DFT results

HfLa2MgO6 (C2/m, monoclinic) by rVV10 (remark: doubtful: it includes the strain energy of another functional's geometry) → E_f -3.6 eV atom⁻¹
Ga3AlN3As (Pm) by DFT-PBEsol → E_f -0.4 eV atom⁻¹
ZrTeSe4 (C2/m, monoclinic) by r²SCAN+D3(BJ) → E_f -0.8 eV atom⁻¹
Ni3Rh (I4/mmm, tetragonal) by r²SCAN+rVV10 → E_f 0.0 eV atom⁻¹
NbTlO4 (P2/c, monoclinic) by WC (remark: doubtful: it includes the strain energy of another functional's geometry) → E_f -2.0 eV atom⁻¹
FeCr3W2 (Amm2, orthorhombic) by AM05 (remark: doubtful: it includes the strain energy of another functional's geometry) → E_f 0.2 eV atom⁻¹
MgPb3S2Se2 (Pmm2) by DFT-PBEsol → E_f -0.7 eV atom⁻¹
SnIn2Hf (I-4m2, tetragonal) by DFT-r2SCAN → E_f -0.1 eV atom⁻¹
Ti5S4 (I4/m) by DFT-r2SCAN → E_f -1.4 eV atom⁻¹
Ca2In3GaTe8 (Pm) by DFT-PBEsol → E_f -0.6 eV atom⁻¹
orthorhombic TaLaO4 by DFT (LDA) (remark: doubtful: it includes the strain energy of another functional's geometry) → E_f -3.6 eV atom⁻¹
Au3LaB (Pm-3m, cubic) by PET-OMAD-S (machine-learned potential) → E_f -0.3 eV atom⁻¹
B2 AlPt (Pm-3m, cubic) by MS1 → E_f -1.1 eV atom⁻¹; vs experiment: AlPt (P213): formation enthalpy -199.9 kJ/mol (quoted from the de Boer and Pretorius compilations)
PtBaO3 (C2/m, monoclinic) by DFT-PBEsol → E_f -1.6 eV atom⁻¹
LaPdZn2Si (Imm2) by r²SCAN+SOC → E_f -0.7 eV atom⁻¹
WSi2C3 (P3m1, trigonal) by optB88-vdW → E_f 0.1 eV atom⁻¹
SnFeAg2S4 (Fmm2, orthorhombic) by TM (remark: doubtful: it includes the strain energy of another functional's geometry) → E_f -0.2 eV atom⁻¹; vs experiment: SnFeAg2S4 (phase not stated): formation enthalpy -322.1 kJ/mol (298 K, EMF)
YRbSTe (R3m, rhombohedral) by LAK → E_f -1.8 eV atom⁻¹
LaAuSi2 (R-3m) by vdW-DF3-opt1 (remark: doubtful: it includes the strain energy of another functional's geometry) → E_f -0.5 eV atom⁻¹
Al4AsBi3 (Pmm2, orthorhombic) by PBEsol+D3(BJ) (remark: doubtful: it includes the strain energy of another functional's geometry) → E_f 0.1 eV atom⁻¹
Ga2BaTe4 (P4/nbm, tetragonal) by WC → E_f -0.8 eV atom⁻¹
Cu4TeSe5 (I4/m) by TM (remark: doubtful: it includes the strain energy of another functional's geometry) → E_f 0.0 eV atom⁻¹
TlZrS2Cl (P21/m) by BEEF-vdW → E_f -1.4 eV atom⁻¹
Ca2Pt2Sn (Immm) by DFT-PBEsol → E_f -0.9 eV atom⁻¹
Sn2ZrHfAs2 (P4mm, tetragonal) by SevenNet-l3i5 (machine-learned potential) → E_f -0.6 eV atom⁻¹
AsScSeTe2 (R-3m) by r²SCAN+rVV10+SOC (remark: doubtful: it includes the strain energy of another functional's geometry) → E_f -0.8 eV atom⁻¹
Pt3HfS8 (P-3m1, trigonal) by HSE06+D3(BJ) → E_f -0.9 eV atom⁻¹
zinc-blende GaAs (F-43m) by DFT-HSE06 (remark: doubtful: it includes the strain energy of another functional's geometry) → E_f -0.5 eV atom⁻¹; vs experiment: formation enthalpy -17 kcal/mol, or -0.369 eV/atom (298 K)
NiAu5 (P4/mmm, tetragonal) by DFT (LDA) → E_f 0.0 eV atom⁻¹
KAuSe (Cmcm) by OFR2 → E_f -0.7 eV atom⁻¹
CdGePBi (I212121, orthorhombic) by PET-OMat-S+D3(BJ) (machine-learned potential) → E_f 0.1 eV atom⁻¹
ordered Hf0.75Zr0.25S2 (Pm, monoclinic) by PET-MAD-S 1.6+D3(BJ) (machine-learned potential) → E_f -1.9 eV atom⁻¹